DFT results

* triclinic VGaSe4 (space group P1, No. 1): PET-OMat-S (machine-learned potential) bulk modulus 47 GPa
* rhombohedral MgCdSeTe (space group R3m, No. 160): HSE06 hybrid DFT volume 30.9 Å³/atom
* orthorhombic Mo5Ti3 (space group Pbam, No. 55): PET-MAD-S 1.6 (machine-learned potential) (remark: without LO-TO splitting) highest zone-center phonon 314 cm-1
* orthorhombic Ga5Co2Sr (space group Immm, No. 71): DFT-LDA density of states within about 0.2 eV of the Fermi level 0.581 states/eV per atom
* orthorhombic silicon dioxide (space group P212121, No. 19), +2% (010) biaxial strain: BKS (force field) volume 13.7 Å³/atom [experiment: unstrained SiO2 (P3221): volume 12.56 Å³/atom (298 K, diffraction)]
* orthorhombic sulphuryl chloride (space group Fdd2, No. 43), under 1 GPa: HLE17 (remark: doubtful) hole mass (harmonic mean over directions) 7.716 m_e
* rhombohedral ordered GaAs0.5Sb0.5 (space group R3m, No. 160): DFT-LDA formation energy -0.21 eV/atom
* Mg2RuFeO6 (space group R3), R3 order with 77% unlike pairs: r2SCAN meta-GGA (remark: doubtful) formation energy -2.03 eV/atom
* orthorhombic MnCrW (space group Imma, No. 74): r2SCAN meta-GGA density of states within about 0.2 eV of the Fermi level 1.307 states/eV per atom
* LaClAt2 (space group R3m), +3% biaxial strain in the (0001) plane, other dimensions held: N12-SX electron effective mass 0.81 m_e
* orthorhombic Be2Cd3Se5 (space group Imm2, No. 44): DFT (PBEsol) formation energy -0.61 eV/atom
* Ba2PbS3 (space group P-3m1), P3m1 order with 17% unlike pairs: HSE06 hybrid DFT theoretical band gap 1.97 eV
* tetragonal Au3Ta5 (space group P4/mmm, No. 123): DFT (PBEsol) density of states within about 0.2 eV of the Fermi level 0.622 states/eV per atom
* orthorhombic InTe2 (space group Cmcm, No. 63): MS-B86bl (remark: doubtful) density of states within about 0.2 eV of the Fermi level 0.423 states/eV per atom
* TiIrCoCu (space group F-43m): HSE06 hybrid DFT (remark: doubtful: it includes the strain energy of another functional's geometry) formation energy -0.39 eV/atom
* C7H4BrNS (space group P21): PET-OMat-S+D3(BJ) (machine-learned potential) volume 12.5 Å³/atom